BaTlO6I (P312); MACE-MPA-0 (machine-learned potential); mean atomic volume: 17.6 Å³/atom
FePd2Ni (P2/m); GGA-PBEsol; mean atomic volume: 13.0 Å³/atom
NpRh2Ge2 (I4/mmm), +4.5% uniaxial deformation along [001]; GGA-PBEsol; mean atomic volume: 17.4 Å³/atom
MgZn2 (C2/c), +1.5% biaxial strain in the (001) plane; r²SCAN; mean atomic volume: 16.6 Å³/atom [experimental value: unstrained MgZn2 (P63/mmc): volume 16.23 Å³/atom (diffraction)]
Zr3S2Se2Te2 (P-3m1), -1% biaxial strain in the (0001) plane; rev-vdW-DF2; mean atomic volume: 25.5 Å³/atom
Zr3Pt4P4 (I-42m); r²SCAN; mean atomic volume: 19.4 Å³/atom
CaPb2SnTe3S (Pm); PET-MAD-S 1.6 (machine-learned potential); mean atomic volume: 32.3 Å³/atom
SbI3 (P-31m); LDA; mean atomic volume: 39.1 Å³/atom [experimental value: SbI3 (R-3): volume 42.20 Å³/atom (diffraction)]
orthorhombic WO3 (Pbcn), +1.2% uniaxial deformation along [001]; PET-OMat-S (machine-learned potential); mean atomic volume: 14.5 Å³/atom [experimental value: unstrained WO3 (P21/c): volume 13.22 Å³/atom (diffraction)]
C8H6Br4 (P-1), pressure: 6 GPa; HSE06+D3; mean atomic volume: 11.6 Å³/atom [experimental value: C8H6Br4 (P-1) at ambient pressure: volume 14.70 Å³/atom (100 K, diffraction)]
antifluorite K2SnCl6, (001) plane strained biaxially by +1%; LDA; mean atomic volume: 25.2 Å³/atom [experimental value: unstrained K2SnCl6 (Fm-3m): volume 27.64 Å³/atom (diffraction)]
Ta5WCo4 (P4/mmm), pressure: 3 GPa; r²SCAN; mean atomic volume: 14.4 Å³/atom